First-principles data

## Ba6RhAu2O (P21/c)
r2SCAN results
plasma frequency ωp: 1.76 eV
rms electron group velocity at EF: 2.47 ×10⁵ m/s
product of resistivity and mean free path: 42.1 ×10⁻¹⁶ Ω m²
minimum plasma frequency: 1.64 eV
maximum plasma frequency: 1.90 eV
ρλ along the most favorable axis: 37.5 ×10⁻¹⁶ Ω m²

## Mn3Zn2O8 (P63mc)
r2SCAN+U results
B/G: 2.44
longitudinal wave velocity: 7.02 km s⁻¹
transverse wave speed cT: 3.62 km s⁻¹
mean sound velocity vm: 4.05 km s⁻¹
Debye temperature: 556 K
κph,min: 1.7 W/(m·K)

## Ca2BaGe3O9 (P-1)
r2SCAN results
stiffness coefficient c11: 152 GPa
stiffness coefficient c12: 51.2 GPa
stiffness coefficient c13: 52.0 GPa
stiffness coefficient c22: 124 GPa
stiffness coefficient c23: 41.4 GPa
stiffness coefficient c33: 158 GPa

## Sn2InRu (Cmcm), 99Ru Mössbauer spectrum
r2SCAN results
Ru Mössbauer shift δ (w.r.t. Ru metal): -0.61 mm/s
Ru Mössbauer quadrupole coupling constant e²qQ: -0.24 mm/s
EFG tensor eigenvalue Vzz for Ru: -3.08 ×10²¹ V/m²
ruthenium electric field gradient (EFG) asymmetry parameter: 0.46

## α-V2Sr2O7 (P-1)
r2SCAN results
average QTAIM charge of Sr: 1.69 e
average QTAIM charge of V: 2.23 e
average QTAIM charge of O: -1.12 e

## Sn2Ag4Sr (P42/mnm)
r2SCAN results
unscreened Drude ħω_p: 4.20 eV
lowest principal unscreened plasma frequency: 3.80 eV
lowest-energy plasmon: 10.69 eV
plasmonic quality factor −ε1/ε2 at 633 nm: 0.24
solar absorptance αs (opaque): 37 %
luminous transmittance of a 10 nm thick film: 27 %

## La2O4 (C2/m)
GW (G0W0 from r2SCAN) results
quasiparticle residue at the top of the valence band: 0.77
CBM quasiparticle weight Z: 0.82

## In2ZnBa5 (Pbam)
r2SCAN results
number of 5p electrons per barium atom in filled states: 6.0
centroid of the occupied Ba 5p PDOS (EF = 0): -14.36 eV
number of 3d electrons per zinc atom in filled states: 10
centroid of the occupied Zn 3d PDOS (EF = 0): -7.27 eV
number of 5s electrons per indium atom in filled states: 1.7
centroid of the occupied In 5s PDOS (EF = 0): -4.92 eV

## beta-La2WO6 (P212121)
r2SCAN shifted to the HSE06 gap results
refractive index na at 589 nm: 2.20
index of refraction along b at a wavelength of 589 nm: 2.18
nc(589 nm): 2.22

## Ti2ZrScN4 (P2/m)
r2SCAN results
product of resistivity and electron mean free path along the least favourable axis: 9.33 ×10⁻¹⁶ Ω m²

## CuScSb2S5 (Cmc21)
r2SCAN+rVV10 results
hole DOS mass mdh: 1.6 m_e
effective density of states for holes at T = 300 K: 5e+19 cm^-3
energy separation ΔE to the next valence band: 0.05 eV

## ErNd2Tl3Se6 (C2/m)
r2SCAN+rVV10 results
m*_DOS (electrons): 3.2 m_e
effective conduction band density of states (300 K): 1.5e+20 cm^-3
energy separation to the next conduction band: 0.18 eV
hole mass: 0.28 m_e
hole DOS mass mdh: 0.30 m_e
effective density of states for holes at T = 300 K: 4.1e+18 cm^-3

## C6H5F (P43212)
r2SCAN+rVV10 results
average QTAIM charge of C: 0.05 e
average QTAIM charge of H: 0.08 e
average QTAIM charge of F: -0.70 e

## GaCuTe2 (R3m)
r2SCAN+rVV10 results
remark: metallic, and in good metals electrons carry most of the heat
B/G: 2.49
longitudinal wave velocity: 3.78 km s⁻¹
transverse wave speed cT: 1.93 km s⁻¹
mean sound velocity vm: 2.17 km s⁻¹
Debye temperature: 215 K
κph,min: 0.47 W/(m·K)
observed: GaCuTe2 (I-42d): longitudinal speed of sound = 3.98 km/s (roughly, by ultrasonic pulses), transverse speed of sound = 2.072 km/s, mean speed of sound = 2.364 km/s (polycrystal, 295 K, ultrasonic pulse-echo); GaCuTe2 (chalcopyrite, I-42d): Debye temperature = 182 K

## AgPt3Fe2 (P4/mmm)
r2SCAN results
product of resistivity and electron mean free path along the least favourable axis: 14.5 ×10⁻¹⁶ Ω m²
degree of transport spin polarisation: 35 %

## AcIn2RbCl6 (R3)
r2SCAN+rVV10 results
energy separation ΔE to the next valence band: 0.19 eV

## ordered Ti2Ga0.5Al0.5 (P4/mmm)
r2SCAN results
imaginary part of the interband dielectric function at 3 eV: 14
imaginary part of the interband dielectric function at 5 eV: 7.0

## MgMn2Fe2P4O16 (Pm)
r2SCAN+U results
largest sphere-integrated spin magnetic moment: 4.04 μB

## InSeCl (P21/c)
r2SCAN+rVV10 results
EFG tensor eigenvalue Vzz for In: -17.2 ×10²¹ V/m²
indium electric field gradient (EFG) asymmetry parameter: 0.55
In NQCC (absolute value): 321 MHz
highest In NQR frequency: 52.1 MHz
EFG tensor eigenvalue Vzz for Se: -11.1 ×10²¹ V/m²
selenium electric field gradient (EFG) asymmetry parameter: 0.54

## In3CoMg2 (P63/mmc)
r2SCAN results
Co NQCC (absolute value): 52.1 MHz
highest Co NQR frequency: 11.1 MHz
EFG tensor eigenvalue Vzz for In: -12.0 ×10²¹ V/m²
indium electric field gradient (EFG) asymmetry parameter: 0.66
In NQCC (absolute value): 225 MHz
highest In NQR frequency: 36.1 MHz

## ordered Ba2.5Sr0.5Au2 (C2/m)
r2SCAN results
stiffness coefficient c11: 39.6 GPa
stiffness coefficient c12: 10.7 GPa
stiffness coefficient c13: 11.5 GPa
stiffness coefficient c22: 33.9 GPa
stiffness coefficient c23: 15.7 GPa
stiffness coefficient c33: 26.4 GPa

## InZn3Ag4Ba2 (P-4m2)
r2SCAN results
reflectance dip wavelength: 650 nm
minimum reflectance of the dip: 69 %

## SnIn3Rh2Ca2 (Cm)
r2SCAN results
density of states at the Fermi level: 0.48 per eV per atom

## NiPTe (Pbcn)
r2SCAN+rVV10 results
number of 3d electrons per nickel atom in filled states: 8.9
centroid of the occupied Ni 3d PDOS (EF = 0): -2.31 eV
number of 3p electrons per phosphorus atom in filled states: 3.5
centroid of the occupied P 3p PDOS (EF = 0): -4.76 eV
number of 5s electrons per tellurium atom in filled states: 1.8
centroid of the occupied Te 5s PDOS (EF = 0): -12.09 eV

## Ni15Ti4Sb (P4/mmm)
r2SCAN results
imaginary part of the interband dielectric function at 3 eV: 21
imaginary part of the interband dielectric function at 5 eV: 7.6

## Mo3Tb2Si4 (P21/c)
r2SCAN results
number of 5d electrons per terbium atom in filled states: 2.4
centroid of the occupied Tb 5d PDOS (EF = 0): -2.99 eV
number of 4d electrons per molybdenum atom in filled states: 5.4
centroid of the occupied Mo 4d PDOS (EF = 0): -2.57 eV
number of 3p electrons per silicon atom in filled states: 2.7
centroid of the occupied Si 3p PDOS (EF = 0): -3.53 eV

## 3R-MoTe2 (R3m)
r2SCAN+rVV10 results
G-modulus: 26.8 GPa
Young's modulus: 65.5 GPa
ν: 0.22
ρ_calc: 7.53 g cm⁻³
K: 31.9 GPa
universal anisotropy index A^U: 2.4
observed: MoTe2 (P63/mmc): density = 7.7 g/cm³, bulk modulus = 39.4 GPa (by x-ray diffraction under pressure, on a powder)

## Ga3PtBa4 (Pmm2)
r2SCAN results
average QTAIM charge of Ba: 1.08 e
average QTAIM charge of Pt: -1.67 e
average QTAIM charge of Ga: -0.89 e

## Co4GdB (P6/mmm)
r2SCAN results
N_5d(EF) of Gd in states/(eV·Gd atom): 0.26
N_4f(EF) of Gd in states/(eV·Gd atom): 0.025
N_3d(EF) of Co in states/(eV·Co atom): 0.63
N_2p(EF) of B in states/(eV·B atom): 0.25

## IrBa2O4 (P21/c)
r2SCAN results
electron effective mass along b: 41 m_e
me* (⊥ ab): 44 m_e

## MgPd2Ga8 (C2/m)
r2SCAN results
EFG tensor eigenvalue Vzz for Mg: -2.92 ×10²¹ V/m²
magnesium electric field gradient (EFG) asymmetry parameter: 0.25
Mg NQCC (absolute value): 14.1 MHz
highest Mg NQR frequency: 4.17 MHz
EFG tensor eigenvalue Vzz for Pd: 1.35 ×10²¹ V/m²
palladium electric field gradient (EFG) asymmetry parameter: 0.36

## C11H14N2O (C2/c)
r2SCAN+SOC results
valence-band spin splitting Δv: 0.00 meV
spin-splitting coefficient αVB: 0.00 eV Å
conduction-band spin splitting: 0.00 meV
conduction-band spin-splitting coefficient α: 0.00 eV Å